First-principles data

Q: What does WC give for zinc-blende ZnO ((110) in-plane biaxial strain of -4.5%)?
A: The softest optical mode frequency at q = 0 (negative if unstable) is 397.6 1/cm.

Q: What does rev-vdW-DF2 give for BAs [P6₃/mmc, hexagonal] ((0001) in-plane biaxial strain of +1.5%)?
A: The softest optical mode frequency at q = 0 (negative if unstable) is 26.80 1/cm.

Task: estimate the SevenNet-0 (machine-learned potential) result for LiAlHf₂O₆ [P4/mmm, tetragonal].
Answer: softest optical mode frequency at q = 0 (negative if unstable) -319.5 1/cm

Q: What does GGA-PBEsol give for TiSiC2 [P3m1] (-1.5% biaxial strain in the (0001) plane)?
A: The softest optical mode frequency at q = 0 (negative if unstable) is 72.52 1/cm.

Q: What does r²SCAN give for a free-standing 2D crystal of YCl₃?
A: The softest optical mode frequency at q = 0 (negative if unstable) is 57.73 1/cm.

Task: estimate the PET-MAD-S 1.6 (machine-learned potential) result for Al₄As₃Sb [Pmm2, orthorhombic] ((100) in-plane biaxial strain of -1.6%).
Answer: softest optical mode frequency at q = 0 (negative if unstable) 68.47 1/cm

Task: estimate the r²SCAN result for cubic ZrO₂ (P = 6 GPa).
Answer: softest optical mode frequency at q = 0 (negative if unstable) 269.2 1/cm

Task: estimate the MACE-MPA-0 (machine-learned potential) result for CuGa₂SiN₄ [P6̄m2, hexagonal].
Answer: softest optical mode frequency at q = 0 (negative if unstable) -110.2 1/cm

Q: What does GGA-PBEsol give for zinc-blende AlP (uniaxial strain ε = +0.8% along [110])?
A: The softest optical mode frequency at q = 0 (negative if unstable) is 432.2 1/cm, the one-third of the trace of the high-frequency dielectric tensor is 8.343 and the long-wavelength index of refraction (isotropic average) is 2.888.
Experiment gives unstrained AlP (F-43m) an electronic permittivity of 7.54. Experiment gives unstrained AlP (zincblende, F-43m) a refractive index of 3.027 (300 K).

Task: estimate the r²SCAN result for ringwoodite (Mg₂SiO₄).
Answer: softest optical mode frequency at q = 0 (negative if unstable) 207.3 1/cm, one-third of the trace of the high-frequency dielectric tensor 2.901, long-wavelength index of refraction (isotropic average) 1.703 and optical anisotropy Δn (n_e − n_o) 0.000
In the lab, Mg2SiO4 (forsterite) shows a refractive index of 1.67 (at 589 nm, single value for birefringent crystal). In the lab, Mg2SiO4 (forsterite, Pnma) shows a size of the birefringence of 0.035 (at 589 nm).

Task: estimate the SevenNet-0 (machine-learned potential) result for a free-standing 2D crystal of WS₂ (-2% in-plane biaxial strain).
Answer: softest optical mode frequency at q = 0 (negative if unstable) 216.1 1/cm

Q: What does MACE-MPA-0 (machine-learned potential) give for In₃GaP₄ [Cm, monoclinic]?
A: The softest optical mode frequency at q = 0 (negative if unstable) is 58.46 1/cm.

Task: estimate the SevenNet-l3i5 (machine-learned potential) result for Ir₂Si₃ [P3̄m1, trigonal].
Answer: softest optical mode frequency at q = 0 (negative if unstable) 57.11 1/cm

Task: estimate the DFT-LDA result for zinc-blende InN ((001) biaxial strain, ε_∥ = -3%, ε_⊥ = 0).
Answer: softest optical mode frequency at q = 0 (negative if unstable) 506.1 1/cm

Task: estimate the CHGNet 0.3.0 (machine-learned potential) result for IrWO₅ [Amm2, orthorhombic].
Answer: softest optical mode frequency at q = 0 (negative if unstable) -76.66 1/cm

Task: estimate the PET-OMat-S (machine-learned potential) result for CdZnO₂ [Pmc2₁, orthorhombic] ((010) in-plane biaxial strain of +1.5%).
Answer: softest optical mode frequency at q = 0 (negative if unstable) 57.15 1/cm

Task: estimate the MACE-MPA-0 (machine-learned potential) result for LaSc₂N₃ [P3̄m1, trigonal].
Answer: softest optical mode frequency at q = 0 (negative if unstable) 95.28 1/cm

Q: What does DFT-LDA give for CdSiBi₂ [P3m1, trigonal]?
A: The softest optical mode frequency at q = 0 (negative if unstable) is 20.69 1/cm.

Q: What does PET-OMAD-S (machine-learned potential) give for Ta₂ReMoP₄ [Pmm2, orthorhombic]?
A: The softest optical mode frequency at q = 0 (negative if unstable) is 92.44 1/cm.

Task: estimate the GGA-PBEsol result for Ti₂NBr [P6̄m2, hexagonal].
Answer: softest optical mode frequency at q = 0 (negative if unstable) 164.8 1/cm

Q: What does SevenNet-l3i5 (machine-learned potential) give for Ba₂InNbO₆ [P4/mmm, tetragonal] ((001) in-plane biaxial strain of +3%)?
A: The softest optical mode frequency at q = 0 (negative if unstable) is -308.9 1/cm.

Q: What does GGA-PBEsol give for a sheet of HfZrO4 (+2% uniaxial strain in its plane, at right angles to a shortest lattice vector)?
A: The softest optical mode frequency at q = 0 (negative if unstable) is 74.96 1/cm.

Task: estimate the GGA-PBEsol result for wurtzite BN ((101̄0) in-plane biaxial strain of +1.5%).
Answer: softest optical mode frequency at q = 0 (negative if unstable) 464.6 1/cm, one-third of the trace of the high-frequency dielectric tensor 4.669 and long-wavelength index of refraction (isotropic average) 2.161
As measured, unstrained BN (4-coordinated) has a refractive index of 2.117 (at 589 nm). As measured, unstrained BN (F-43m) has an electronic permittivity of 4.5.

Q: What does GGA-PBEsol give for anti-K2NiF4-type Sr₄P₂O?
A: The softest optical mode frequency at q = 0 (negative if unstable) is 49.64 1/cm.